DFT results

Calculations on tungsten dinitride (WN2) [Fd-3m] (+3% uniaxial strain along [001]) with HSE06@PBE yield a calculated band-gap energy of 1.51 eV. Calculations on NbPtS2Se2 [P3m1] with rev-vdW-DF2 yield a lowest zone-center optical phonon frequency (negative if imaginary) of 31.59 1/cm. Calculations on PtPdSe2S2 [P21/c] (+1.6% biaxial strain in the (001) plane, other dimensions held) with PBE (remark: doubtful: it relaxed to a cell whose proportions differ from the given one's by over 8%) yield a calculated band-gap energy of 0.65 eV. Calculations on TiMoTe2Se2 [P-6m2] with PBE+D3(BJ) yield a volume per atom of 22.4 Å³ per atom. Calculations on cubic SrTiO3 [Pm-3m] (+2% uniaxial strain along [001]) with PBE yield a volume per atom of 12.4 Å³ per atom. Measurements on unstrained SrTiO3 (Pm-3m) find a volume of 11.91 Å³/atom (diffraction). Calculations on TiSi3O8 [P-4m2] (+1% uniaxial strain along [001]) with rigid-ion Morse (force field) yield a strain energy of 0.395 meV/atom and a uniaxial stress (tension positive) of 0.698 GPa. Calculations on AuI [P42/ncm] (+4.5% biaxial strain in the (001) plane, other dimensions held) with LDA yield a calculated smallest direct gap of 1.604 eV. With PET-OMat-S (machine-learned potential), we obtain for GdYGe2 [Amm2] (-0.5% biaxial strain in the (100) plane) a volume per atom of 23.3 Å³ per atom. With LDA, we obtain for cubic NaTaO3 [Pm-3m] (+3% biaxial strain in the (001) plane, other dimensions held) a calculated band-gap energy of 2.04 eV. In experiments on unstrained NaTaO3 (orthorhombic, Pnma), the band gap is 4.1 eV (direct). With HSE06@PBE, we obtain for WMoSe4 [P-6m2] a calculated smallest direct gap of 1.673 eV. When WMoSe4 (alloy, P63/mmc) is measured, the smallest direct gap is 1.6 eV (80 K, reflectance). With PBEsol, we obtain for HgCdS2 [P4/mmm] a density ρ of 7.791 g cm⁻³, a mean nearest-neighbour distance of 2.715 Å, a lattice parameter a of 3.847 Å, a lattice parameter c of 5.430 Å and an average distance from the Hg site to its 6 nearest neighbors of 2.719 Å. Calculations on Cd5ZnSSe5 [Cm] with PBEsol+D3(BJ)+SOC yield a calculated band-gap energy of 0.42 eV.